Compound	Symmetry	Case	observed	Functional	Remark	Result
hexagonal Li₂CdGe	P6̄m2, hexagonal	-	-	PBEsol	-	cell volume per atom 18.3 Å³ per atom
wurtzite zinc(II) oxide	P6₃mc, hexagonal	(0001)-plane biaxial strain: -1.5%	unstrained ZnO (P63mc): volume 11.90 Å³/atom (293 K, diffraction)	BLYP	-	cell volume per atom 12.6 Å³ per atom
orthorhombic Cd₂InN	Cmcm, orthorhombic	-	-	PBE	-	cell volume per atom 20.8 Å³ per atom
CoMgAl4O8	F-43m	-	-	AM05	doubtful	electron effective mass 2.75 m_e
tetragonal NaAgHgTe₂	P4̄m2, tetragonal	-	-	PET-OMAD-S (machine-learned potential)	-	Voigt–Reuss–Hill shear modulus 12.29 GPa; polycrystalline Young's modulus (Hill) 33.20 GPa; C11 57.14 GPa; C12 20.89 GPa; C13 31.14 GPa; C33 54.73 GPa
orthorhombic Ba₂TiPbO₆	Amm2, orthorhombic	(001)-plane biaxial strain: -1.5%	-	r²SCAN	-	E_strained − E_unstrained 5.651 meV atom⁻¹; ⟨σ_∥⟩ (tension positive) -4.238 GPa
yttrium(III) chloride (YCl₃)	-	two-dimensional crystal	-	PBEsol	-	conduction band minimum below the vacuum level 3.28 eV
trigonal Hg₂ZnS₃	P3m1, trigonal	-	-	PBE	-	formation energy per atom -0.32 eV/atom
orthorhombic PtCu₃Al₈	C222, orthorhombic	(100)-plane biaxial strain: -3%	-	PBEsol	-	cell volume per atom 14.4 Å³ per atom
NaNSe2	Imm2	-	-	PBE	-	density 2.788 g/cc; average distance from each atom to its closest neighbor 1.958 Å; unit cell dimension a 5.338 Å; length of lattice vector b 7.393 Å; cell length c 5.884 Å; mean first-shell distance ⟨R⟩ for the Se site 1.809 Å
rhombohedral Ge₉Si	R3m, rhombohedral	-	-	PBEsol	-	formation energy per atom 0.01 eV/atom
cubic silver orthoarsenate (Ag₃AsO₄)	P4̄3n, cubic	-	formation enthalpy -634 kJ/mol (powder, 298 K, tabulated standard enthalpy)	PBE	-	formation energy per atom -0.59 eV/atom
orthorhombic TiHf₂NbO₈	Cmm2, orthorhombic	-	-	LDA	-	average DOS within approximately ±0.4 eV of the Fermi level 0.463 states/eV per atom; spin polarisation in the vicinity of the Fermi level 35.20 %; max. atomic spin moment m_s 0.378 Bohr magnetons
trigonal Ga₄TeSe₂S	P3m1, trigonal	-	-	PBE0@PBE	-	calculated band gap 1.64 eV
InGaS₂	-	two-dimensional crystal	-	MS2	-	calculated smallest valence-to-conduction band gap at the same k-point 2.501 eV
rhombohedral Cs₂CdSe₂O₆	R3̄m, rhombohedral	-	a = 5.825, c = 20.801 Å (298 K, diffraction)	PBEsol	-	unit cell dimension a 5.826 Å; cell length c 20.70 Å; density 5.176 g/cc; average distance from each atom to its closest neighbor 2.045 Å
orthorhombic GaAlP₂	Pmc2₁, orthorhombic	-	-	PBEsol	-	electron effective mass 0.31 m_e
NbSSe	-	two-dimensional crystal	-	LDA	doubtful	workfunction 5.88 eV
Si2Ni	Fm-3m	-	formation enthalpy -94.2 kJ/mol, or -0.325 eV/atom (298 K)	revPBE	-	formation energy per atom -0.30 eV/atom
rhombohedral WHfCN	R3m, rhombohedral	-	-	MACE-MPA-0 (machine-learned potential)	-	cell volume per atom 11.1 Å³ per atom
monoclinic Sn₂PtS₅Se	Cm, monoclinic	+3% biaxial strain in (100), no Poisson relaxation	-	PBE+D3(BJ)	-	calculated band gap 0.94 eV
CaMg2Sb2	P-3m1	+1% uniaxial strain along [11-20]	-	PBE	-	E_strained − E_unstrained 0.573 meV atom⁻¹; σ (uniaxial, tension positive) 0.643 GPa
cubic BaHg	Pm3̄m, cubic	(001)-plane biaxial strain: -1%	-	optB86b-vdW	-	cell volume per atom 34.3 Å³ per atom
rhombohedral InBNSb	R3m, rhombohedral	-	-	PBEsol	-	cell volume per atom 17.1 Å³ per atom